DFT results

crystal; space group; method; result; experiment
YFe3Co2; Cccm; DFT-r2SCAN; "density 7.20 g/cm³; energy above competing phases 51 meV/atom; cohesive energy 4.70 eV/atom; states at Fermi level 0.60 per eV per atom"; -
Ba3Lu4O9; #12; DFT-HSE06; "calculated least direct gap 4.35 eV; density 8.20 g/cm³; energy above competing phases 92 meV/atom"; Ba3Lu4O9 (R3): band gap = 5.64 eV (powder, diffuse reflectance)
LuYBi2; #166; r2SCAN+rVV10; formation energy -1.03 eV per atom; -
Na3YP6O18; #149; DD-r2SCANH with spin-orbit coupling; calculated band gap 9.60 eV; -